Within r²SCAN+rVV10, Li₂ZnSiSe₄ (Pmn2₁) is found to have an atomic volume of 22.3 A^3/atom.
Within DFT-r2SCAN, lutetium molybdate (C2/c) is found to have an atomic volume of 12.9 A^3/atom.
NiPd₃Be₄ (P4/mmm) was studied in DFT-r2SCAN, where its atomic volume equals 10.5 A^3/atom.
Within DFT-r2SCAN, CaTa2Re2Ru45Os6 (P-6m2) is found to have an atomic volume of 13.9 A^3/atom.
Within DFT-r2SCAN, Ag2Au8Al (C2/m) is found to have an atomic volume of 17.2 A^3/atom.
CaCO3 (R3m) was studied in DFT-r2SCAN, where its atomic volume equals 11.3 A^3/atom. As measured, CaCO3 (R-3c) has a volume of 12.27 Å³/atom (diffraction).
Be4ZrN4 (C2/c) was studied in DFT-r2SCAN, where its atomic volume equals 8.7 A^3/atom.
Rb₂CuScF₆ (Fm-3m) (no spin) was studied in r²SCAN+U, where its atomic volume equals 15.4 A^3/atom.
Ti₂₈Au₁₂Si₂C₂₁ (P-1) was studied in DFT-r2SCAN, where its atomic volume equals 12.8 A^3/atom.
Within DFT-r2SCAN, LaCuSb₂ (I4/mmm) is found to have an atomic volume of 25.2 A^3/atom.
Within r²SCAN+rVV10, Mg₄Sc₅In₃S₁₆ (P1) is found to have an atomic volume of 21.6 A^3/atom.
face-centered cubic gold was studied in DFT-r2SCAN, where its atomic volume equals 17.5 A^3/atom. In experiments on it, the volume is 16.96 Å³/atom (diffraction).
Within r²SCAN+rVV10, ScZr₅ZnSb (Immm) is found to have an atomic volume of 21.0 A^3/atom.
Mg2Pt2SnO6(OH)4 (R-3) was studied in HSEsol, where its atomic volume equals 13.8 A^3/atom.
Within DFT-r2SCAN, Mg₅Zn₄O₉ (Cmc2₁) is found to have an atomic volume of 11.8 A^3/atom.
Within DFT-r2SCAN, Tl₂Ga₂Se₃S (Aea2) is found to have an atomic volume of 26.7 A^3/atom.
Within DFT-r2SCAN, Ti₂ZnPb (Cmmm) is found to have an atomic volume of 20.8 A^3/atom.
Within r²SCAN+rVV10, CsSr₅N₁₀ (P4/nmm) is found to have an atomic volume of 18.2 A^3/atom.
Bi2Ti5Sn17O48 (P1) was studied in r²SCANh, where its atomic volume equals 11.9 A^3/atom.
niobium phosphide (P6₃/mmc) was studied in DFT-r2SCAN, where its atomic volume equals 16.0 A^3/atom.
Within DFT-r2SCAN, CaZnGa₄O₈ (F-43m) is found to have an atomic volume of 11.1 A^3/atom.
Al3CrO6 (R3) was studied in r²SCAN+U, where its atomic volume equals 8.8 A^3/atom.
Within r²SCAN+rVV10, Tl₂HfO₃ (Cmcm) is found to have an atomic volume of 18.2 A^3/atom.
Within DFT-r2SCAN, Ba₂UO₅ (Pnma) is found to have an atomic volume of 17.6 A^3/atom.
Within r²SCAN+rVV10, CsGaSe₃ (P2₁/c) is found to have an atomic volume of 31.7 A^3/atom. In experiments on CsGaSe3 (P21/c), the volume is 32.34 Å³/atom (diffraction).
Within DFT-r2SCAN, TbMnSi (P4/nmm) is found to have an atomic volume of 19.4 A^3/atom. In the lab, it shows a volume of 19.09 Å³/atom (diffraction).
Within r²SCAN+rVV10, MnSe (P63mc) is found to have an atomic volume of 24.6 A^3/atom. As measured, MnSe (P63mc) has a volume of 24.70 Å³/atom (diffraction).
Within DFT-HSE06, BaMg3Ga2Ge2O10Cl2 (P-1) is found to have an atomic volume of 14.1 A^3/atom.
K₃BiCl₆ (P2₁/c) was studied in HSEsol, where its atomic volume equals 31.2 A^3/atom.
Within r²SCAN+rVV10, tin monosulfide (P2₁/c) (no spin) is found to have an atomic volume of 24.9 A^3/atom. In the lab, SnS (Pnma) shows a volume of 24.19 Å³/atom (diffraction).
Within revTPSS, calcium nitride hydride (Pnma) is found to have an atomic volume of 15.5 A^3/atom. In the lab, Ca2NH (Fd-3m) shows a volume of 16.28 Å³/atom (293 K, diffraction).
Ti5V3B8C4 (R-3m) was studied in DFT-r2SCAN, where its atomic volume equals 8.8 A^3/atom.